DFT results

[DFT (r2SCAN)] Fe2Co3B2 (I41/amd, tetragonal) (remark: the magnetic order is undecided): largest site-resolved magnetic moment = 2.97 μ_B, saturation magnetic polarisation J_s = 1.80 T, unsigned degree of spin polarisation at E_F = 62 %, energy advantage of parallel spin alignment over the best alternative arrangement = 0.0 meV per magnetic atom
[DFT (r2SCAN)] MnFe4CoRh2 (P4/nmm) (remark: the magnetic order is undecided): largest site-resolved magnetic moment = 3.86 μ_B, saturation magnetic polarisation J_s = 2.16 T, unsigned degree of spin polarisation at E_F = 29 %, energy advantage of parallel spin alignment over the best alternative arrangement = 4 meV per magnetic atom
[DFT (r2SCAN)] Sc4Ta2W2Co11 (R-3m, rhombohedral): largest site-resolved magnetic moment = 1.60 μ_B, saturation magnetic polarisation J_s = 0.00 T, unsigned degree of spin polarisation at E_F = 0.00 %, energy advantage of parallel spin alignment over the best alternative arrangement = -9 meV per magnetic atom
[DFT (r2SCAN)] Co3Ni5 (P2/m, monoclinic): largest site-resolved magnetic moment = 2.02 μ_B, saturation magnetic polarisation J_s = 1.26 T, unsigned degree of spin polarisation at E_F = 69 %, energy advantage of parallel spin alignment over the best alternative arrangement = 79 meV per magnetic atom
[DFT (r2SCAN)] Ta3Re2CoSi2B (P-62m) (remark: the magnetic order is undecided): largest site-resolved magnetic moment = 1.50 μ_B, saturation magnetic polarisation J_s = 0.00 T, unsigned degree of spin polarisation at E_F = 0.00 %, energy advantage of parallel spin alignment over the best alternative arrangement = -3 meV per magnetic atom
[DFT (r2SCAN)] Mn2Fe3Si (P63/mmc, hexagonal) (remark: the magnetic order is undecided): largest site-resolved magnetic moment = 3.74 μ_B, saturation magnetic polarisation J_s = 0.00 T, unsigned degree of spin polarisation at E_F = 0.00 %, energy advantage of parallel spin alignment over the best alternative arrangement = -14 meV per magnetic atom
[DFT (r2SCAN)] Sc4Cu2O (I4/mmm) (remark: the magnetic order is undecided): largest site-resolved magnetic moment = 0.08 μ_B, saturation magnetic polarisation J_s = 0.08 T, unsigned degree of spin polarisation at E_F = 30 %, energy advantage of parallel spin alignment over the best alternative arrangement = 1 meV per magnetic atom
[DFT (r2SCAN)] ScMn2SiC (Cmcm, orthorhombic): largest site-resolved magnetic moment = 1.57 μ_B, saturation magnetic polarisation J_s = 0.60 T, unsigned degree of spin polarisation at E_F = 6 %, energy advantage of parallel spin alignment over the best alternative arrangement = 21 meV per magnetic atom
[DFT (r2SCAN)] ErRuIr (Imma) (remark: 4f moments left out): largest site-resolved magnetic moment = 0.21 μ_B, saturation magnetic polarisation J_s = 0.06 T, unsigned degree of spin polarisation at E_F = 7 %
[r2SCAN+rVV10] GdN (Fm-3m): largest site-resolved magnetic moment = 6.92 μ_B, saturation magnetic polarisation J_s = 2.68 T, unsigned degree of spin polarisation at E_F = 100 %, energy advantage of parallel spin alignment over the best alternative arrangement = 11 meV per magnetic atom [experiment: saturation moment per atom = 3.3 μB (0 K); GdN (Fm-3m): ordered moment = 7 μB (film, 79.4 nm, for Gd, SQUID saturation magnetisation)]
[DFT (r2SCAN)] Ti6SnN3 (Cmcm): largest site-resolved magnetic moment = 0.54 μ_B, saturation magnetic polarisation J_s = 0.00 T, unsigned degree of spin polarisation at E_F = 0.00 %, energy advantage of parallel spin alignment over the best alternative arrangement = -20 meV per magnetic atom
[DFT (r2SCAN)] Co20Al3B6 (Fm-3m): largest site-resolved magnetic moment = 1.51 μ_B, saturation magnetic polarisation J_s = 0.96 T, unsigned degree of spin polarisation at E_F = 41 %, energy advantage of parallel spin alignment over the best alternative arrangement = 56 meV per magnetic atom [experiment: ordered moment = 0.6 μB (for Co, thermomagnetic measurement), saturation moment per atom = 0.462 μB (tau (Cr23C6 type), per Co atom, extrapolated to 0 K and infinite field)]
[DFT (r2SCAN)] BaEuFe2O5 (P4/mmm): largest site-resolved magnetic moment = 6.35 μ_B, saturation magnetic polarisation J_s = 0.00 T, unsigned degree of spin polarisation at E_F = 0.00 %, energy advantage of parallel spin alignment over the best alternative arrangement = -169 meV per magnetic atom
[DFT (r2SCAN)] Lu3Zr4O12 (R3, rhombohedral) (remark: the magnetic order is undecided): largest site-resolved magnetic moment = 0.11 μ_B, saturation magnetic polarisation J_s = 0.05 T, unsigned degree of spin polarisation at E_F = 90 %
[DFT (r2SCAN)] KNaTiMn2As2O2 (I4mm, tetragonal): largest site-resolved magnetic moment = 3.75 μ_B, saturation magnetic polarisation J_s = 0.00 T, energy advantage of parallel spin alignment over the best alternative arrangement = -492.4 meV per magnetic atom
[DFT (r2SCAN)] Mn2FeCoNi2 (P4mm, tetragonal): largest site-resolved magnetic moment = 3.75 μ_B, saturation magnetic polarisation J_s = 2.28 T, unsigned degree of spin polarisation at E_F = 44 %, energy advantage of parallel spin alignment over the best alternative arrangement = 32 meV per magnetic atom